DFT results

Calculations on Al2AsSb in P3m1, No. 156 with r2SCAN meta-GGA (remark: doubtful) yield a mean electronic relative permittivity of 9.317 and a long-wavelength refractive index (mean over directions) of 3.052.

Calculations on MgSiN2 in P-6m2, No. 187 with r²SCAN+D3(BJ) yield a volume of 9.6 Å³/atom.

With MACE-MPA-0 (machine-learned potential), we obtain for SnMoS4 in P-4m2, No. 115 (remark: doubtful) a volume of 19.6 Å³/atom.

Calculations on Ni5AgIn6 in Pmmm with DFT (PBE) yield a density of states within about 0.4 eV of the Fermi level of 0.530 states/eV per atom.

Calculations on Ga3InSe2S2 in P3m1, No. 156 (-2.25% (0001) biaxial strain, out-of-plane dimension fixed) with optB88-vdW yield an energy relative to the unstrained cell of 9.117 meV/atom and a mean in-plane stress, positive in tension of -2.680 GPa.

Calculations on an isolated sheet of MoSeTe (in-plane uniaxial ε = +0.75%, ⊥ shortest lattice translation) with DFT (PBE) (remark: doubtful) yield an electron affinity of 4.26 eV.

With MACE-MPA-0 (machine-learned potential), we obtain for SnPbBa2O6 in P4/mmm, No. 123 a bulk modulus of 113 GPa.

With r²SCAN+rVV10, we obtain for Ta4GeC3 in P-43m, No. 215 a density of states within about 0.2 eV of the Fermi level of 0.339 states/eV per atom, a shear modulus (Hill average) of 22.88 GPa, a Young's modulus (Hill average) of 65.95 GPa, an elastic constant C11 of 266.0 GPa, an elastic constant C12 of 146.0 GPa and an elastic constant C44 of 10.39 GPa.

With DFT (PBE), we obtain for ScGaN2 in R-3m a density of 5.562 g/cm³, a mean distance to the nearest neighbour of 2.188 Å, a lattice constant a of 3.142 Å, a lattice constant c of 14.95 Å and a mean distance from the Sc site to its 6 nearest neighbours of 2.226 Å.

Calculations on AlYO3 in P3m1, No. 156 with SevenNet-l3i5 (machine-learned potential) yield a volume of 12.6 Å³/atom. Experimentally, AlYO3 (P63/mmc) has a volume of 12.34 Å³/atom (diffraction).

With PBE+U, we obtain for Ni2Fe7Ca4O17 in P1, No. 1 a volume of 11.9 Å³/atom.

With PET-MAD-S 1.6+D3(BJ) (machine-learned potential), we obtain for an isolated sheet of Ga5AlSe6 (-1.5% equibiaxial in-plane strain) a lowest optical phonon at the zone centre (negative if imaginary) of 54.60 cm⁻¹.

Calculations on Bi2AlTl in P4/mmm, No. 123 with DFT (PBEsol) (remark: doubtful: it includes the strain energy of another functional's geometry) yield a formation energy of 0.18 eV/atom.

With DFT (PBEsol), we obtain for PtFe2Ru in P4/mmm, No. 123 ((001) biaxial strain, ε = +0.5%) a density of states within about 0.4 eV of the Fermi level of 1.011 states/eV per atom, a largest spin moment on one atom of 2.527 μB, an energy relative to the unstrained cell of 0.289 meV/atom and a mean in-plane stress, positive in tension of 1.067 GPa.

Calculations on c-HfO2 with PBE0@PBE yield a calculated band gap of 6.36 eV. In the lab, HfO2 (monoclinic, P21/c) shows a band gap of 6.0 eV (approximate).

With rev-vdW-DF2, we obtain for ScHO2 in Cmc21, No. 36 (remark: doubtful) an electron effective mass of 1.73 m_e.

Calculations on Sn2SSe in Amm2, No. 38 with DFT-LDA (remark: doubtful: it includes the strain energy of another functional's geometry) yield a formation energy of -0.47 eV/atom.

Calculations on NbBaAsO6 in P312, No. 149 with SCAN yield a volume of 14.8 Å³/atom.

With DFT (PBEsol), we obtain for FeVC in P3m1, No. 156 a density of states within about 0.2 eV of the Fermi level of 0.957 states/eV per atom, a mean Fermi velocity of 2.286 10⁵ m/s and a largest spin moment on one atom of 0.914 μB.

Calculations on BiSn3Ni3 in Cm, No. 8 with vdW-DF2 yield a density of states within about 0.2 eV of the Fermi level of 0.655 states/eV per atom.

With r²SCAN+D3(BJ), we obtain for an isolated sheet of Bi2S3 (keeping the Bi2Se3 lattice) an ionization potential of 6.73 eV.

With DFT-LDA, we obtain for cubic perovskite WSrO3 (remark: doubtful: it includes the strain energy of another functional's geometry) a formation energy of -2.78 eV/atom.

Calculations on PbBaPBr in Pmm2, No. 25 with DFT (PBEsol) yield a formation energy of -0.78 eV/atom.

With DFT (PBEsol), we obtain for Li2SrTa2S7 in I4/mmm (remark: doubtful: it includes the strain energy of another functional's geometry) a formation energy of -1.15 eV/atom.